Formula	Space group	Case	experiment	Theory	B_0 [GPa]
ZrV2	#227	on the lattice of ZrFe2	-	GGA-PBEsol	249
BaPtZnGa	#160	-	-	PET-OMAD-S (machine-learned potential)	56
In2AlAs3	#156	-	-	r²SCAN	63
Fe6PtPd	#123	-	-	EAM (force field)	148
D022 TiAl3	I4/mmm	-	bulk modulus = 97 GPa (ultrasonic pulse echo)	GGA-PBEsol	112
Li8TiO6	#185	-	-	DFT-LDA	85
ZrHf3O8	#10	-	-	MACE-MPA-0 (machine-learned potential)	205
alpha-GeS	-	at 2 GPa	GeS (alpha-SnS type, Pnma) at ambient pressure: bulk modulus = 40.7 GPa	GGA-PBEsol	53